| crystal | space group | case | method | remark | result | experiment |
|---|---|---|---|---|---|---|
| La2Cu2Ga | Immm | (100) surface, 4.3 Å film | GGA-PBEsol | - | D(E) averaged from about 0.2 eV below to about 0.2 eV above EF 1.132 states/eV per atom | - |
| MgSnO₂ | Aem2, no. 39 | - | rev-vdW-DF2 | - | computed widest band gap in the vicinity of the Fermi level 1.511 eV; computed gap between the highest occupied and lowest unoccupied levels 1.511 eV | - |
| Bi₂Sb₄Se₄Te₅ | Cm, no. 8 | nanosheet, 1 layer | rVV10 | doubtful | electron affinity (EA) 4.79 eV | - |
| chalcopyrite-type CuPN₂ | - | point defect Ge_N, 5% Ge | HSE | - | computed widest band gap in the vicinity of the Fermi level 0.857 eV; computed gap between the highest occupied and lowest unoccupied levels 0.837 eV; net spin magnetisation per cell 1 Bohr magnetons; largest local spin magnetic moment μ_spin 0.208 Bohr magnetons | - |
| ordered Sn₀.₄Si₀.₂Ge₀.₄ | C2/m, no. 12 | - | r2SCAN+rVV10 | doubtful: it includes the strain energy of another functional's geometry | ΔEf 0.28 eV per atom | - |
| NiCu₂Sn₄ | R3̄m, no. 166 | - | HSE12s | - | D(E) averaged from about 0.2 eV below to about 0.2 eV above EF 0.312 states/eV per atom | - |
| MgHf₄S₈ | C2/m, no. 12 | point defect V_Hf (q = 0) (site 1 of 2), 26-atom cell | HSE | - | D(E) averaged from about 0.4 eV below to about 0.4 eV above EF 0.000 states/eV per atom | - |
| CsMgBi(1 0 0) | P4/nmm, no. 129 | 10.0 Å film | HSE12s | - | computed Eg 1.00 eV | - |
| MgCu₂SiS₄ | Pmn2₁, no. 31 | - | TASK | - | computed widest band gap in the vicinity of the Fermi level 3.041 eV; computed gap between the highest occupied and lowest unoccupied levels 3.041 eV | band gap = 3.2 eV (powder, UV/Vis/NIR diffuse reflectance) |
| hcp elemental ruthenium | - | point defect Ta_Ru, 1 in 36 | GGA-PBEsol | - | substitution energy -0.59 eV | - |
| Zn₂SeO₃ | Pn3̄m, no. 224 | - | DFT-LDA | - | ΔEf -0.23 eV per atom | - |
| tetragonal yttrium dicarbide | - | point defect Si_C, 1 in 16 | HSE | - | D(E) averaged from about 0.4 eV below to about 0.4 eV above EF 0.226 states/eV per atom | - |
| disilver sulfide(0 0 1) | P2₁2₁2₁, no. 19 | 3.5 Å film | HSE | - | electron affinity (EA) 3.72 eV | Ag2S (P21/c): electron affinity = 3.66 eV |
| CrAsSe | P2₁3, no. 198 | - | MACE-MPA-0 (machine-learned potential) | - | V/N 19.4 A^3/atom | - |
| Li₅HF₄ | R3̄m, no. 166 | - | vdW-DF3-opt1 | - | computed widest band gap in the vicinity of the Fermi level 5.325 eV; computed gap between the highest occupied and lowest unoccupied levels 5.325 eV | - |
| RuNiCu4Al6 | P4mm | neutral Ru-on-Cu antisite (site 2 of 4), 48-atom cell | r²SCAN | - | D(E) averaged from about 0.4 eV below to about 0.4 eV above EF 0.241 states/eV per atom | - |
| Bi₄O₄TeS | Cmmm, no. 65 | - | r²SCAN | - | mean bond length at the Te site for 20-fold coordination 3.595 Å | - |
| Rb₂AgVSe₄(1 0 0) | Fddd, no. 70 | 4.4 Å film | HISS | - | computed Eg 1.56 eV | - |
| Ga₄Al₂BP₇ | R3m, no. 160 | point defect Ge_Al (site 2 of 2), 1 in 6 | HSE | - | computed widest band gap in the vicinity of the Fermi level 1.298 eV; computed gap between the highest occupied and lowest unoccupied levels 0.000 eV; largest local spin magnetic moment μ_spin 0.056 Bohr magnetons | - |
| Mg₄Hf₄SbAs₃ | Amm2, no. 38 | - | PET-OMat-S (machine-learned potential) | - | bulk modulus 69 GPa | - |
| TiRuSi(0 1 0) | Pnma, no. 62 | 7.9 Å film | HSE | - | computed Eg 0.00 eV | - |
| HfTi₅Ga₆ | Immm, no. 71 | - | GGA-PBEsol | - | computed Eg 0.00 eV | - |
| magnesium aluminium oxide | Cmcm, no. 63 | point defect P_Mg, 1 in 10 | GGA-PBEsol | - | substitution energy 6.39 eV | - |
| NiV₂Se₆ | C2/m, no. 12 | point defect As_Se (site 2 of 3), 1 in 18 | DFT-LDA | - | D(E) averaged from about 0.4 eV below to about 0.4 eV above EF 0.429 states/eV per atom | - |